{"formula": "MgZnSSe", "sg": "#156", "xc": "GW (G₀W₀@PBEsol)", "calculated lowest direct bandgap [eV]": 3.228}
{"formula": "Mg₃SSeTe", "sg": "#156", "xc": "GW (G₀W₀@PBE)", "calculated lowest direct bandgap [eV]": 2.659}
{"formula": "ZnO", "sg": "#136", "xc": "PBEsol+D3(BJ)", "calculated lowest direct bandgap [eV]": 0.727, "experiment": "ZnO (P63mc): band gap 3.2 eV (bulk)"}
{"formula": "SnGeSb₄Te₈", "case": "atomically thin sheet, +1.6% in-plane uniaxial strain perpendicular to the shortest lattice vector, other dimensions fixed", "xc": "HSE06 hybrid DFT", "remark": "doubtful: the step to a band edge, which was taken from another method's bands, may not hold here", "calculated lowest direct bandgap [eV]": 0.473}
{"formula": "alpha-Li₃Sb", "case": "constrained to the Li₃Bi lattice", "xc": "MS2", "calculated lowest direct bandgap [eV]": 2.129, "experiment": "Li3Sb (Fm-3m): smallest direct gap 3.1 eV (film, optical)"}
{"formula": "fergusonite YNbO4", "sg": "C2/c", "xc": "DFT (PBE)", "calculated lowest direct bandgap [eV]": 3.736, "experiment": "band gap 4.1 eV (powder, absorption edge and luminescence excitation)"}
{"formula": "In₂GeSiO₇", "sg": "#8", "case": "[100]–[010] shear strain: +3%", "xc": "HSE06@PBE", "calculated lowest direct bandgap [eV]": 4.263}
{"formula": "Ge₃N₄", "sg": "#159", "case": "biaxially strained by +0.5% in the (0001) plane", "xc": "HSE06@PBE", "calculated lowest direct bandgap [eV]": 3.908}